With GGA-PBEsol, we obtain for Mg4NSbBr2 (space group I-4m2, tetragonal) (remark: doubtful: the gap is so narrow that the bands may be crossed or inverted) a calculated smallest direct gap of 0.310 eV.

With LDA, we obtain for HfZr3O8 (space group Pmm2, orthorhombic) ((100) plane strained biaxially by +2%, remaining dimensions unchanged) a calculated smallest direct gap of 4.018 eV.

Calculations on In3Al3PAs5 (space group P3m1) (-1.5% biaxial strain in the (0001) plane) with HSE06@PBE yield a calculated smallest direct gap of 1.368 eV.

With HSE06, we obtain for Cs2Cu2TiSe4 (space group P4_2/mcm, tetragonal) a calculated smallest direct gap of 2.652 eV.

Calculations on In4AlP5 (space group R3m, rhombohedral) (-1% [0001] uniaxial strain) with GGA-PBEsol yield a calculated smallest direct gap of 0.950 eV. In experiments on Al0.2In0.8P (P63mc), the band gap is 1.8 eV (nanostructure, 300 K, broad cathodoluminescence peak assigned to the shell).

Calculations on HfZrO4 (space group Pc, monoclinic) ((001)-plane biaxial strain: -1.5%) with HSE06 yield a calculated smallest direct gap of 5.881 eV.

With HSE06, we obtain for Al2PSb (space group R3m, rhombohedral) a calculated smallest direct gap of 0.950 eV.

With HSE06@PBE, we obtain for InGaP2 (space group P3m1, trigonal) ((10-10)-plane biaxial strain: -1.5%) a calculated smallest direct gap of 1.314 eV. Experimentally, unstrained InGaP2 (alloy, F-43m) has a band gap of 1.9 eV (295 K).

With HSE06, we obtain for KFeTe2 (space group C2/c, monoclinic) ((010) plane strained biaxially by +3%, remaining dimensions unchanged) a calculated smallest direct gap of 1.547 eV and a largest spin moment on one atom of 3.615 μB.

Calculations on InBP2 (space group R3m, rhombohedral) with rSCAN yield a calculated smallest direct gap of 0.450 eV.

With r2SCAN+D3(BJ), we obtain for Ga2AlN3 (space group Immm, orthorhombic) (-0.5% [001] uniaxial strain) a calculated smallest direct gap of 2.120 eV. Measurements on Ga2AlN3 (alloy, P63mc) find a band gap of 4.09 eV (film, photoluminescence peak).

With HSE06@PBE, we obtain for Mo4S7Se (space group P3m1, trigonal) a calculated smallest direct gap of 1.886 eV.

Calculations on příbramite (CuSbSe2) (space group Pnma) (-1.5% biaxial strain in the (001) plane) with GGA-PBE yield a calculated smallest direct gap of 0.664 eV.

Calculations on Y2Hf2O7 pyrochlore (+2% [001] uniaxial strain) with HSE06 yield a calculated smallest direct gap of 4.900 eV.

Calculations on cubic BaTiO3 (space group Pm-3m) (started as Pm-3m) with HSE06 yield a calculated smallest direct gap of 3.154 eV. When BaTiO3 (Pm-3m) is measured, the band gap is 3.41 eV (thermal gap from high-temperature equilibrium conductivity (above 600 C), conductivity minimum vs PO2).

Calculations on MgPbGe2N4 (space group Cm) (at 4 GPa) with GGA-PBEsol yield a calculated smallest direct gap of 1.330 eV.

With GGA-PBEsol, we obtain for InScN2 (space group Pna2_1, orthorhombic) (+2.4% [100] uniaxial strain) a calculated smallest direct gap of 2.112 eV.

Calculations on rock-salt CaS (under an applied pressure of 0.5 GPa) with HSE06@PBE yield a calculated smallest direct gap of 4.464 eV. Experiment gives CaS (NaCl type, Fm-3m) at ambient pressure a smallest direct gap of 5.34 eV (single crystal, 2 K, direct gap at X point).

With GGA-PBE, we obtain for YScGa2N4 (space group Cm, monoclinic) a calculated smallest direct gap of 1.316 eV.

With GGA-PBE, we obtain for inverse perovskite LiBaH3 a calculated smallest direct gap of 2.646 eV.

With revTPSS, we obtain for Ba2ZrPbO6 (space group Fm-3m) (on the lattice of Ba2ZrTiO6) a calculated smallest direct gap of 3.512 eV.

With HSE06+D3(BJ), we obtain for Cd4HgS5 (space group Imm2, orthorhombic) ((001)-plane biaxial strain: +1%) a calculated smallest direct gap of 1.721 eV.

Calculations on NaTaSeS (space group P-6m2) with LDA yield a calculated smallest direct gap of 1.041 eV.

With GW (G₀W₀@PBEsol), we obtain for Ga3AlP4 (space group Amm2, orthorhombic) a calculated smallest direct gap of 2.126 eV.

Calculations on Ge4SeSTe2 (space group P2/m, monoclinic) with HSEsol yield a calculated smallest direct gap of 0.285 eV.

Calculations on SbNbO4 (space group P-1) with r2SCAN+D3(BJ)-ATM yield a calculated smallest direct gap of 2.534 eV. Measurements on SbNbO4 (Pna21) find a band gap of 3.1 eV (powder, diffuse reflectance).

Calculations on half-Heusler TiCoAs (under +4.5% shear between [001] and [110]) with GGA-PBEsol yield a calculated smallest direct gap of 1.956 eV.

With GGA-PBE, we obtain for GaAl2BN4 (space group P3m1, trigonal) a calculated smallest direct gap of 3.353 eV.

With HSE06@PBE, we obtain for Zn2SSe (space group P-4m2) (-0.8% biaxial strain in the (001) plane) a calculated smallest direct gap of 2.736 eV.

With GGA-PBEsol, we obtain for InAlP2 (space group P-4m2, tetragonal) ((001) plane strained biaxially by -1.5%, remaining dimensions unchanged) a calculated smallest direct gap of 1.710 eV. Experiment gives Al0.5In0.5P (alloy, F-43m) a smallest direct gap of 2.61 eV (film, 6e+17 carriers per cm³, p-type cladding layer in laser structure, photoreflectance).

With HSEsol, we obtain for Al2NP (space group P3m1, trigonal) a calculated smallest direct gap of 0.237 eV.

With GGA-PBE, we obtain for YAlPAs (space group R3m, rhombohedral) a calculated smallest direct gap of 1.562 eV.